Calculated properties

At the PET-OMat-S (machine-learned potential) level, PbSn4Te5 (I4/mmm, no. 139) shows a volume per atom of 33.4 A^3/atom.

According to DFT-LDA, cubic KPbCl3 (remark: without LO-TO splitting) has a top zone-centre optical mode of 146 cm^-1.

At the WC level, GeSi4C5 (R3m, no. 160) shows a theoretical band gap E_g of 1.84 eV.

At the r2SCAN+rVV10 level, CdH2O2 (P-3m1) (+3% uniaxial strain along [11-20]) shows a volume per atom of 9.8 A^3/atom. As measured, unstrained CdH2O2 (Cm) has a volume of 9.85 Å³/atom (diffraction).

At the DFT (PBEsol) level, Pb3ZrTi2O9 (P4mm, no. 99) (-1% biaxial strain in the (001) plane) shows a lattice strain Δd/d_0 of the (001) planes of 2.158 %.

At the PW91 level, Cd4TeSe2S (P-42m, no. 111) shows a C33 of 56.76 GPa, a C44 of 19.61 GPa, a Poisson's ratio (Voigt–Reuss–Hill average) of 0.360, a longitudinal sound velocity v_l (polycrystalline) of 3.513 km s⁻¹, a transverse elastic wave velocity in the polycrystal of 1.641 km s⁻¹ and a Θ_D (elastic) of 175.8 K.

According to SevenNet-l3i5 (machine-learned potential), Sr2GaTaO6 (strontium gallium tantalate) (P4/mbm, no. 127) has an energy relative to the I4/m ordering of 20.34 meV per atom.

According to r2SCAN meta-GGA, GaAlNP (Pmc2_1, no. 26) (remark: doubtful: it includes the strain energy of another functional's geometry) has an E_form of -0.69 eV per atom.